Calculated properties

Compound, Symmetry, Method, Cell volume per atom [Å³/atom], experiment
Bi2Sb2Se3Te3, Pm, PET-MAD-S 1.6+D3(BJ) (machine-learned potential), 31, -
ordered K0.5Na1.5Te, P-4m2, SCAN, 35, -
Al3BAs4, R3m, DFT-LDA, 20, -
Te, P4/mmm, rev-vdW-DF2, 33, Te (P3221): volume = 33.77 Å³/atom (diffraction)
anti-Ruddlesden–Popper Bi2Ca4O, -, SevenNet-0 (machine-learned potential), 27, -
ZnHg3Se2S2, Pm, GGA-PBEsol, 26, -
Si3As4, P-43m, r²SCAN, 22, -
YAlO3, R32, GGA-PBEsol, 11, YAlO3 (P63/mmc): volume = 12.34 Å³/atom (diffraction)
ordered Si0.125Ge0.875, R3, Tersoff (force field), 21, -
alpha-CaF2, -, PET-MAD-S 1.6 (machine-learned potential), 14, volume = 13.59 Å³/atom (diffraction)
TiNb2HfO8, Cmm2, GGA-PBE, 12, -
Mg2CaN2, P-3m1, r²SCAN, 13, -